Ga3Al2Sb5 (R3m) by PET-OMat-S+D3(BJ) (machine-learned potential) => volume 29 Å3/atom
Ca2SSe (P-6m2) by PBE+SOC (remark: without LO-TO splitting) => highest Γ-point phonon frequency 220 1/cm
Bi2O2Se (I4/mmm) by MS2 => volume 18 Å3/atom; vs measured: volume = 18.49 Å³/atom (diffraction)
RhVGe (P21/m) by DFT-PBE => magnetic moment 0.0 μB/atom
beta-MgCl2 (P-3m1) by DFT (LDA) => computed electronic band gap 5.2 eV; vs measured: MgCl2 (R-3m): band gap = 9.2 eV
LiAu2Sb2 (I4/mmm) by PET-OMAD-S (machine-learned potential) (remark: without LO-TO splitting) => highest Γ-point phonon frequency 181 1/cm
SnSiO4 (F-43m) by AM05 => electron effective mass m* 0.45 m_0
Y2CN (R-3m) by PET-OMat-S (machine-learned potential) => polycrystalline shear modulus in the Voigt-Reuss-Hill approximation 73.63 GPa, isotropic Young's modulus in the Voigt–Reuss–Hill (VRH) scheme 186.0 GPa, elastic stiffness constant C11 219.5 GPa, elastic stiffness constant C12 94.34 GPa, elastic stiffness constant C13 78.59 GPa, elastic stiffness constant C33 235.0 GPa